Calculated properties

When Th3Be2Si3H (No. 189) is calculated with phonons alone in PBEsol, at 300 K, the electron mean free path at 300 K is 5.2 nm.
When AgMoO2(AsO4) (P212121) is calculated with r2SCAN with independent particles and HSE06's gap, the independent-particle electronic dielectric constant is 4.32, the ν_d is 16.3, the polarization anisotropy of the absorption onset is 0.03 eV and the absorption coefficient at 589 nm is 0.00 per μm.
We ran r2SCAN+rVV10 with independent particles and r2SCAN+rVV10's gap, where absorption reaches 1 per μm on InS (No. 160) and found that its photon energy at which the absorption coefficient reaches 1 μm⁻¹ is 1.36 eV.
We ran r2SCAN on LiPd5P (No. 123) and found that its heat of formation is -0.5 eV per atom.
When TlInS2-III (No. 194) is calculated with r2SCAN (remark: without LO-TO splitting), the top zone-centre optical mode is 289 cm-1.
We ran PBEsol, quasi-harmonic to first order on PrMgAu2 (No. 194) and found that its mean linear thermal expansivity at 300 K calculated with the PBEsol functional is 14.5 ×10⁻⁶ K⁻¹, its average linear thermal expansion coefficient from 300 to 1000 K calculated with PBEsol is 14.9 ×10⁻⁶ K⁻¹, its GGA-PBEsol mean Grüneisen coefficient at 300 K is 2.03 and its PBEsol temperature derivative of pressure at constant volume at 300 K is 3.73 MPa/K.
When HfGeSe (No. 129) is calculated with PBEsol, the 300 K nanowire resistivity for a square cross section 8 nm on a side is 53.6 μΩ cm.
We ran optB86b-vdW on NaPa3O8 (No. 166) and found that its heat of formation is -3.5 eV per atom.
We ran PBEsol on CeSi2 (P6/mmm) and found that its electron-phonon resistivity at 300 K is 14 μΩ cm. When CeSi2 (tetragonal, I41/amd) is measured, the resistivity is 408 μΩ cm.
We ran HSE06 on Ruddlesden–Popper Cs2SnI2Cl2 and found that its calculated minimum direct energy gap is 2.02 eV and its calculated E_g^SOC is 1.84 eV. When Cs2SnI2Cl2 (I4/mmm) is measured, the optical gap is 2.62 eV (powder, diffuse reflectance) and the band gap is 2.62 eV.
When 2H-SiC (No. 186) is calculated with r2SCAN, the mean atomic volume is 10 Å3/atom. When it is measured, the volume is 10.34 Å³/atom (diffraction).
When FeGa4As4Se (Cm) is calculated with r2SCAN+rVV10, the hole effective mass in the heaviest direction is 16.2 m_0, the VB1–VB2 splitting at the VBM is 0.17 eV, the minimum CB to CB+1 separation ΔE_min around the CBM is 0.22 eV and the closest approach in energy of the top valence band to the next lower band around the VBM is 0.07 eV.
We ran r2SCAN on GaAl3O6 (No. 33) (no spin) and found that its mass density is 4.41 g/cm3 and its cohesive energy is 6.05 eV per atom.
We ran r2SCAN+rVV10 on NaLuTe2 (R-3m) and found that its mass density is 6.27 g/cm3, its energy above the convex hull of competing phases is -108 meV per atom and its cohesive energy is 4.17 eV per atom.
When KLi2In2As3 (P-4m2) is calculated with r2SCAN, the mass density is 4.27 g/cm3, the energy above the convex hull of competing phases is 12 meV per atom and the cohesive energy is 2.79 eV per atom.
When MnS2 (No. 58) is calculated with HSE06, the calculated minimum direct energy gap is 1.14 eV.
When Li3Sn3AsP2 (No. 157) is calculated with r2SCAN, the total (electronic + ionic) dielectric constant is 20.
When Li2HgPb (Fm-3m) is calculated with isotropic Eliashberg theory in r2SCAN, the r2SCAN superconducting transition temperature from isotropic Eliashberg theory is 3.7 K.
When Na3Ca2TaO6 (Fddd) is calculated with r2SCAN, the magnetic moment is 0.0 Bohr magnetons per atom.
When D019 YAl3 is calculated with r2SCAN, the magnetic moment is 0.0 Bohr magnetons per atom.
When Cs2NaGaF6 (No. 225) is calculated with r2SCAN (remark: without LO-TO splitting), the top zone-centre optical mode is 495 cm-1.
We ran r2SCAN on CsNaSe (No. 194) and found that its calculated minimum direct energy gap is 2.42 eV.
We ran r2SCAN+rVV10 on YSeS (No. 14) and found that its minimum plasma energy over polarizations is 0.86 eV, its solar absorptance of a flat surface is 59 %, its plasmonic quality factor −ε_1/ε_2 at 633 nm is 0.14, its spectral reflectance at 633 nm is 52 %, its visible light transmittance of a film 10 nm thick is 46 % and its variation of reflectance R with polarisation at 633 nm is 39 points.
When tetradymite-type Hf2PTe2 (R-3m) is calculated with r2SCAN+rVV10, the calculated band gap is 0.0 eV.
When PtHfSe2S2 (No. 164) (temperature: 300) is calculated with Boltzmann equation in PET-MAD, on a structure that the potential relaxed and DFT didn't, the mean phonon thermal conductivity κ_ph at 300 K from the Peierls-Boltzmann equation with a learned interatomic potential is 19.08 W/mK, the lattice contribution to the thermal conductivity at 300 K, maximum over all directions (Boltzmann transport, machine-learnt potential) is 28.47 W/mK, the MLIP-BTE phonon thermal conductivity at 300 K, minimised over all directions is 0.30 W/mK, the ratio of κ_L along the most conductive direction to that along the least conductive at 300 K (Boltzmann transport, ML interatomic potential) is 95.66, the directionally averaged lattice thermal conductivity κ_L of the isotopically pure crystal at 300 K from the phonon BTE with an ML potential is 19.56 W/mK and the average fractional linewidth Γ/ω at T = 300 K from the phonon BTE with an ML potential is 1.2 %.
We ran r2SCAN, for the best-conducting or the mean polarisation on NbRhSi (No. 62) (remark: above a zero of ε1 at 0.17 eV that is too damped to count) and found that its lowest plasmon energy (best-conducting or mean polarization) is 21.96 eV.
We ran r2SCAN+rVV10 on La2Cu2Br (No. 187) and found that its smallest principal value of the plasma frequency tensor is 1.05 eV, its highest Drude plasma frequency along any direction is 3.09 eV, its rms electron velocity at the Fermi level is 3.13 10⁵ m/s, its resistivity–mean free path product is 23.9 10⁻¹⁶ Ω m², its product of bulk resistivity and mean free path along the most favourable axis is 17.1 10⁻¹⁶ Ω m² and its ρλ figure of merit along the least favorable axis is 116.0 10⁻¹⁶ Ω m².
When Zr2WO6F2 (No. 35) is calculated with r2SCAN, of the electrons alone, at long wavelengths, the refractive index anisotropy (Δn) is 0.445 and the index of refraction (n) is 2.059.
When ScSiCl (No. 129) is calculated with r2SCAN, the mean atomic volume is 19 Å3/atom.
When Ca3La(BO3)3 (No. 38) is calculated with r2SCAN, the heat of formation is -3.2 eV per atom.
When Na3VO2F4 (No. 1) is calculated with HSE06, the calculated minimum direct energy gap is 4.96 eV.
We ran a learned potential, harmonic, on a structure that the potential relaxed and DFT didn't on SnIr2AsSe2 (Pm) (element: Sn) and found that its frequency of the softest zone-centre optic mode with a machine-learning interatomic potential (negative when imaginary) is 101 cm-1, its ω_max(Γ) (MLIP, no LO-TO splitting) is 283 cm-1, its phonon ω_min over cell-doubling q (ML potential, < 0 if imaginary) is -106 cm-1, its MLIP minimum phonon frequency ω_min (negative if imaginary, otherwise 0) is -106 cm-1 and its highest phonon frequency from a machine-learned interatomic potential is 286 cm-1.